Simulation summary

crystal	space group	method	remark	result	observed
lithium-doped ZnTe with a dopant concentration of 10^20 cm⁻³, grown at 1000 °C and anion share 0.98	-	HSE (33% exact exchange) defect energies in mass action	-	log10 of the hole concentration in cm⁻³ 19.59	-
sodium-doped SnO with a dopant concentration of 10^16.3 cm⁻³, grown at 400 °C and anion share 1	-	VASP (PBEsol with hybrid band edges)	-	log10 of the hole concentration in cm⁻³ 16.45; dopant chemical potential relative to saturation -0.270 eV	-
sodalite-type C4A3	-	r2SCAN (on a learned potential's structures, which DFT didn't relax again where its forces were small, with any size correction from that potential's own relaxations)	-	migration energy of interstitial copper 1.58 eV	-
ZrHf2NaN4	R3m, #160	r2SCAN+rVV10	-	ΔEf -1.75 eV atom⁻¹	-
Pb3AsO4Br3	R3m, #160	a calculation of effective masses (r2SCAN on HSE06+D3's structure, without spin-orbit coupling)	-	direction-averaged hole mass 3.29 m_0; conduction-band density of states effective mass 4.04 m_0; electron effective mass in the lightest direction 1.16 m_0; largest principal value of the conduction-band effective mass tensor 2.00 m_0; energy separation to the next conduction band at the CBM 0.26 eV; DOS effective mass md* for holes 7.44 m_0	-
BaIr4Al4	P4/nmm	DFT (r2SCAN)	-	density 10.68 g cm⁻³; E_coh 5.89 eV atom⁻¹; density of states at the Fermi energy 0.22 per eV per atom	-
Y2Ru2I	P-6m2	DFT (r2SCAN)	the magnetic order is undecided	maximum atomic magnetic moment μ_max 0.52 μ_B; saturation magnetic polarisation Js 0.10 T; modulus of the electron spin polarization P(EF) 14 %; magnetic energy difference ΔE = E_other − EFM (lowest-energy other order) 1.1 meV per magnetic atom	-
SrZnO2 (strontium zincate)	Pnma, #62	r2SCAN+rVV10	-	calculated band-gap energy 2.77 eV	SrZnO2 (Pnma): band gap = 3.95 eV (nanostructure, optical absorption edge)
Na3VO4 (trisodium orthovanadate)	P-421c, #114	DFT (r2SCAN)	-	mean atomic volume 12.8 Å^3/atom	-
CeCsO2F	P4/mmm, #123	r2SCAN+rVV10	-	net spin moment 0.00 μB per atom	-
Ru: the Ru(0001) surface with 3 C and 1 O added, structure 9dfb0c	-	our DFT code (PBEsol)	-	energy relative to the starting structure -0.24 eV	-
Cr2AlTlO8	C2/m, #12	DFT (r2SCAN)	-	mean atomic volume 14.9 Å^3/atom	-